Computed values

- Hf3Co3Sb4 (I-43d): DFT-PBE volume 18.8 Å³ per atom
- KAgAlF5 (Pmmm), +2.25% shear strain between [001] and [100]: DFT-PBE (remark: doubtful) hole effective mass (harmonic mean over directions) 4.934 mₑ
- In3GaAl2N6 (Cm), +1% biaxial strain in the (100) plane: PBE+D3 CBM effective mass 0.12 mₑ
- Ba3ZrTi2O9 (P4mm), at 10 GPa: rigid-ion Morse (force field) volume 12.8 Å³ per atom
- CsRbCl2 (P4/mmm): DFT-PBE volume 34.6 Å³ per atom
- PbTiO2S (P4/mmm): hybrid DFT (HSE06) calculated energy band gap 0.87 eV
- Y2Mn2O7 (Fd-3m), spins ferromagnetic: PBEsol+U magnetic moment per atom 0.55 μB/atom [measured: Y2Mn2O7 (Fd-3m): saturation moment per atom = 0.4818 μB (powder, 5 K, magnetization versus field)]
- VNbO4 (Pc), -1.6% biaxial strain in the (001) plane: DFT (r2SCAN) calculated energy band gap 0.00 eV